First-principles data

[DFT (LDA)] orthorhombic Sc₂Si (space group #63), in the Y₂Si lattice: density of states within about 0.2 eV of the Fermi level = 0.988 states/eV per atom
[vdW-DF-cx+SOC] tetragonal Fe₆ZnGe (space group #123): density of states within about 0.2 eV of the Fermi level = 0.545 states/eV per atom, largest spin moment on one atom = 2.436 μB, largest orbital moment on one atom, in size = 0.062 μB
[DFT-HSE06] tetragonal Cd₃Ir₂Ag (space group #123): density of states within about 0.2 eV of the Fermi level = 0.223 states/eV per atom, shear modulus (Hill average) = 45.55 GPa, Young's modulus (Hill average) = 122.2 GPa, elastic constant C11 = 154.4 GPa, elastic constant C12 = 125.7 GPa, elastic constant C13 = 111.7 GPa
[DFT-PBEsol] B2 YZn (space group #221), at a pressure of 0.5 GPa: density of states within about 0.2 eV of the Fermi level = 1.161 states/eV per atom, mean Fermi velocity = 2.844 10⁵ m/s, shear modulus (Hill average) = 34.82 GPa, Young's modulus (Hill average) = 89.17 GPa, elastic constant C11 = 96.77 GPa, elastic constant C12 = 53.17 GPa [measured: YZn (Pm-3m) at ambient pressure: C11 = 99.7 GPa (single crystal, single-crystal measurement), C12 = 46.5 GPa (single crystal, single-crystal measurement)]
[DFT-PBEsol] NiZn8 (space group I4/mmm): density of states within about 0.2 eV of the Fermi level = 0.276 states/eV per atom
[DFT-HSE06] ZrTiSi (space group I4/mmm): density of states within about 0.2 eV of the Fermi level = 0.736 states/eV per atom
[MS2] tetragonal Ti₄PdAg₃ (space group #123): density of states within about 0.2 eV of the Fermi level = 1.232 states/eV per atom
[DFT (LDA)] PdCu4Sb (space group F-43m), at 12 GPa: density of states within about 0.2 eV of the Fermi level = 0.359 states/eV per atom
[rev-vdW-DF2] HfTi2Ga (space group Pmmm): density of states within about 0.2 eV of the Fermi level = 1.238 states/eV per atom, mean Fermi velocity = 2.546 10⁵ m/s
[DFT-r2SCAN] hexagonal ScNiGe (space group #186), in the ScNiSn lattice: density of states within about 0.2 eV of the Fermi level = 0.731 states/eV per atom, Drude plasma energy (mean over directions) = 3.858 eV, Drude plasma energy (in the basal plane) = 3.603 eV, Drude plasma energy (along c) = 4.324 eV, resistivity times mean free path, ρλ (mean over directions) = 12.56 10⁻¹⁶ Ω m², resistivity times mean free path, ρλ (in the basal plane) = 15.10 10⁻¹⁶ Ω m²
[DFT-PBEsol] monoclinic AgAu₂ (space group #12): density of states within about 0.2 eV of the Fermi level = 0.266 states/eV per atom
[DFT-PBEsol] Ca2CuAl7 (space group P4mm): density of states within about 0.2 eV of the Fermi level = 0.258 states/eV per atom, shear modulus (Hill average) = 44.55 GPa, Young's modulus (Hill average) = 109.6 GPa, elastic constant C11 = 107.1 GPa, elastic constant C12 = 48.21 GPa, elastic constant C13 = 39.42 GPa
[MVS] cubic NiGe (space group #198) (remark: doubtful: the average over energy may be far from the value at the Fermi level itself, and can even change the other way): density of states within about 0.2 eV of the Fermi level = 0.391 states/eV per atom
[HSEsol+SOC] orthorhombic Nb₃Ru (space group #71): density of states within about 0.2 eV of the Fermi level = 0.450 states/eV per atom, mean Fermi velocity = 6.429 10⁵ m/s
[BEEF-vdW] tetragonal SrScPt₂Zn (space group #119): density of states within about 0.2 eV of the Fermi level = 0.508 states/eV per atom
[AM05] hexagonal Zr₃In (space group #194): density of states within about 0.2 eV of the Fermi level = 0.957 states/eV per atom
[AM05] tetragonal RbF₂ (space group #139), uniaxially strained by +3% along [100]: density of states within about 0.2 eV of the Fermi level = 1.455 states/eV per atom, mean Fermi velocity = 1.118 10⁵ m/s, energy relative to the unstrained cell = 1.206 meV/atom, uniaxial stress, positive in tension = 0.755 GPa
[DFT-PBEsol] tetragonal Sr₂Fe₂OS₂F₂ (space group #139): density of states within about 0.2 eV of the Fermi level = 0.522 states/eV per atom, spin polarisation near the Fermi level = -27.41 %, largest spin moment on one atom = 2.889 μB [measured: ordered moment = 3.3 μB (for Fe, give or take 0.1, taking the structure to be a non-collinear two-k one, at 12 to 20 K, by neutron diffraction, on a powder)]
[optPBE-vdW] trigonal MgScTi (space group #156): density of states within about 0.2 eV of the Fermi level = 1.099 states/eV per atom, mean Fermi velocity = 1.609 10⁵ m/s, Drude plasma energy (mean over directions) = 2.165 eV, Drude plasma energy (in the basal plane) = 2.319 eV, Drude plasma energy (along c) = 1.819 eV, resistivity times mean free path, ρλ (mean over directions) = 21.97 10⁻¹⁶ Ω m²
[HSE12s] cubic RhNiP (space group #216): density of states within about 0.2 eV of the Fermi level = 0.362 states/eV per atom, mean Fermi velocity = 7.097 10⁵ m/s
[DFT-r2SCAN] In4Bi (space group P-3m1): density of states within about 0.2 eV of the Fermi level = 0.417 states/eV per atom
[DFT-HSE06] Ca2Co2BSi (space group Immm), -2% biaxial strain in the (100) plane: density of states within about 0.2 eV of the Fermi level = 0.297 states/eV per atom, mean in-plane stress, positive in tension = -3.574 GPa
[DFT-r2SCAN] tetragonal EuCa₃Zn₂ (space group #99): density of states within about 0.2 eV of the Fermi level = 0.812 states/eV per atom, spin polarisation near the Fermi level = 24.52 %, shear modulus (Hill average) = 17.67 GPa, Young's modulus (Hill average) = 42.95 GPa, elastic constant C11 = 50.03 GPa, elastic constant C12 = 12.02 GPa
[DFT-r2SCAN] tetragonal ordered In₀.₅Al₀.₅Si (space group #123): density of states within about 0.2 eV of the Fermi level = 0.426 states/eV per atom, mean Fermi velocity = 10.14 10⁵ m/s